DFT results

Task: estimate the r2SCAN meta-GGA result for Cr₃CN in Cmcm.
Answer: compression modulus 180 GPa

Q: What does r2SCAN meta-GGA give for CaCu₄Ag in Cmmm?
A: The compression modulus is 97 GPa.

Q: What does r2SCAN+rVV10 give for ZrNiBi in F-43m?
A: The compression modulus is 120 GPa.

As measured, Ba2ZnTeO6 (12-layer polytype, R-3m) has a bulk modulus of 108 GPa (powder, synchrotron X-ray diffraction in a diamond anvil cell with neon).
Q: What does r2SCAN+rVV10 give for Ba₂ZnTeO₆ in C2/m?
A: The compression modulus is 121 GPa.